Calculated properties

MgB2F8 (C2/m), neutral B vacancy, 33-atom cell; RS-DDH (remark: doubtful); calculated largest energy gap near the Fermi level 7.568 eV
GeAs2Te4 (R-3m); r2SCAN+rVV10; calculated largest energy gap near the Fermi level 0.351 eV; calculated energy gap between occupied and unoccupied states 0.351 eV
sanmartinite (WZnO4), Ge incorporated on the W sublattice, 1 in 4; DD-RSH-CAM (remark: doubtful); calculated largest energy gap near the Fermi level 4.239 eV
Zn4SSeTe2 (Pmm2); PBEsol; calculated largest energy gap near the Fermi level 0.900 eV; calculated energy gap between occupied and unoccupied states 0.900 eV
Cd3Mg3Se2Te4 (P3m1), vanadium incorporated on the Cd sublattice (site 1 of 3), 1 in 9; MS0; calculated largest energy gap near the Fermi level 1.170 eV; calculated energy gap between occupied and unoccupied states 1.170 eV
NaBiTi2O6 (P4mm), neutral Ti vacancy, 40-atom cell; HSE06; calculated largest energy gap near the Fermi level 3.920 eV; calculated energy gap between occupied and unoccupied states 3.920 eV [experiment: undoped Bi0.5Na0.5TiO3 (rhombohedral perovskite, R3c): band gap 3.3 eV]
beta-TaNO; CAM-B3LYP; calculated largest energy gap near the Fermi level 6.129 eV; calculated energy gap between occupied and unoccupied states 6.129 eV [experiment: band gap 2.4 eV (powder, diffuse reflectance)]
AlNaK2P2 (Ibam), Sr incorporated on the K sublattice, 1 in 8; DD-r2SCANH (remark: doubtful: the moment doesn't fit the electron count, so bands are partly filled on this k-mesh); calculated largest energy gap near the Fermi level 2.161 eV; calculated energy gap between occupied and unoccupied states 0.000 eV; net μ_spin per cell 0.750 μ_B; highest spin magnetic moment among all atomic sites 0.076 μ_B
ZnMgSe2 (Cm), neutral vacant Se site (next to 4 Zn), under +0.8% of biaxial strain in the (10-10) plane ({211} on the underlying cubic axes), 32-atom cell; HISS+SOC; calculated largest energy gap near the Fermi level 2.446 eV; calculated energy gap between occupied and unoccupied states 2.446 eV
chalcopyrite ZnGeAs2 (I-42d), Pb substituting for Ge, 1 in 10; r2SCAN0; calculated largest energy gap near the Fermi level 1.808 eV; calculated energy gap between occupied and unoccupied states 1.808 eV [experiment: undoped ZnGeAs2 (I-42d): band gap 1.15 eV]
LiHg2AlSe4 (I-4), Zn substituting for Hg (site 1 of 2), 1 in 10; r2SCAN; calculated largest energy gap near the Fermi level 1.416 eV; calculated energy gap between occupied and unoccupied states 1.416 eV
MgTe2 (Pnnm), Sb incorporated on the Te sublattice, 1 in 32; r2SCAN+D3(BJ)-ATM; calculated largest energy gap near the Fermi level 0.740 eV; calculated energy gap between occupied and unoccupied states 0.000 eV
MoOCl4 (I4), Nb substituting for Mo, 1 in 4; HSEsol; calculated largest energy gap near the Fermi level 1.835 eV; calculated energy gap between occupied and unoccupied states 0.318 eV; net μ_spin per cell 1 μ_B; highest spin magnetic moment among all atomic sites 0.213 μ_B
CdHgZn2Te4 (Pm), I substituting for Te (next to 2 Cd, 1 Hg and 1 Zn), 1 in 16; vdW-DF3-opt1; calculated largest energy gap near the Fermi level 0.223 eV; calculated energy gap between occupied and unoccupied states 0.000 eV
SrAl4O7 (C2/c), Sc substituting for Al (site 2 of 2), 1 in 8; revM06; calculated largest energy gap near the Fermi level 7.198 eV; calculated energy gap between occupied and unoccupied states 7.198 eV [experiment: SrAl4O7 (C2/c): optical gap 5.11 eV (powder, doped with 15% Dy3+, combustion synthesis, UV absorption)]
RaHfO3 (Pm-3m); RS-DDH; calculated largest energy gap near the Fermi level 5.565 eV; calculated energy gap between occupied and unoccupied states 5.565 eV